First-principles data

We ran PBE on Ni4Cd2Si7 (C2/m) and found that its maximum local spin moment is 0.000 μ_B.
We ran PBE on tetragonal Al2FeLa3O9 (P4/mmm) (at 8 GPa) (remark: doubtful: the k-mesh, or the interpolation on it, may be too coarse) and found that its maximum local spin moment is 2.127 μ_B.
We ran PBE on olivine lithium ferrophosphate (+1.6% biaxial strain parallel to (100), zero out-of-plane strain) (remark: not the ground state) and found that its maximum local spin moment is 3.607 μ_B, its strain energy is 3.110 meV/atom and its avg. in-plane stress (+ = tension) is 3.330 GPa. When unstrained LiFePO4 (olivine, orthorhombic, Pnma) is measured, the ordered moment is 4.09 μB (for Fe, quoted from earlier work).
We ran LDA+U on trigonal vanadium(II) bromide (VBr2) (P-3m1) (remark: not the ground state) and found that its maximum local spin moment is 2.587 μ_B.
We ran PBE+U on orthorhombic GaGd3O6 (Cmc21) and found that its maximum local spin moment is 6.840 μ_B.
We ran PBE+U on orthorhombic BaMnO4Y (Pnma) and found that its maximum local spin moment is 3.730 μ_B.
When monoclinic MnNa5O5 (C2/c) (ferromagnetic configuration) is calculated with PBE+U, the maximum local spin moment is 2.314 μ_B.
We ran PBE+U on Fe2OF3 (Cmcm) (remark: not the ground state) and found that its maximum local spin moment is 4.203 μ_B.
When orthorhombic ClN2VZr (F222) is calculated with r2SCAN, the maximum local spin moment is 1.427 μ_B.
We ran r2SCAN on trigonal FeO4RbSn (P31c) and found that its maximum local spin moment is 4.010 μ_B.
We ran PBEsol on rhodochrosite (manganese(II) carbonate) (ε_[11-20] = +0.5%, uniaxial) and found that its maximum local spin moment is 4.124 μ_B, its strain energy is 0.086 meV/atom and its uniaxial stress (+ tensile, − compressive) is 0.661 GPa. Measurements on unstrained MnCO3 (calcite, R-3c) find an ordered moment of 5 μB (for Mn).
When tetragonal CeGa3Pt (I-4m2) is calculated with PW91, the maximum local spin moment is 0.492 μ_B.
When monoclinic Co3Lu2Si5 (C2/c) is calculated with PBE, the maximum local spin moment is 0.290 μ_B.
When Na2MnGeS4 (I-42m) (-1.2% biaxial strain in the (110) plane) is calculated with PBEsol, the maximum local spin moment is 4.048 μ_B, the strain energy is 1.690 meV/atom and the avg. in-plane stress (+ = tension) is -0.988 GPa.
We ran PBE on orthorhombic Al10Fe2Lu (Cmcm) and found that its maximum local spin moment is 0.000 μ_B.
When EuSrSe2 (P4/mmm) is calculated with PBE+U, the maximum local spin moment is 6.740 μ_B.
When tetragonal manganese monosulfide (MnS) (I-4m2) is calculated with PBE, the maximum local spin moment is 4.019 μ_B. Measurements on MnS (α, Fm-3m) find an ordered moment of 5 μB (for Mn, low temperature, neutron diffraction).
When monoclinic Cr3O8V2 (P21) is calculated with PBE+U, the maximum local spin moment is 3.010 μ_B.
We ran HSE06 on CrNbS4 (Cmmm) (spins ferromagnetic) and found that its maximum local spin moment is 2.889 μ_B.
We ran r2SCAN on orthorhombic FeKO4V (Cmcm) and found that its maximum local spin moment is 3.620 μ_B.
We ran PBE+U on Ca2CrNiO5 (Ima2) and found that its maximum local spin moment is 2.290 μ_B.
When tetragonal C2Ir5V3 (P4/mbm) is calculated with PBE, the maximum local spin moment is 0.000 μ_B.
When orthorhombic Al14EuLa3Pt2 (Imm2) is calculated with PBE+U, the maximum local spin moment is 6.710 μ_B.
We ran PBE+U on monoclinic MoNi4O16W3 (C2) and found that its maximum local spin moment is 1.800 μ_B.